Calculated properties

Q: What does PET-OMAD-S (machine-learned potential) give for Ag₂AsPN₄ (I4̄, no. 82)?
A: The incompressibility is 162 GPa.

Task: estimate the BLYP result for SnPd (P6₃/mmc, no. 194).
Answer: mean atomic volume 22.5 Å³ per atom
In the lab, SnPd (Pnma) shows a volume of 18.74 Å³/atom (diffraction).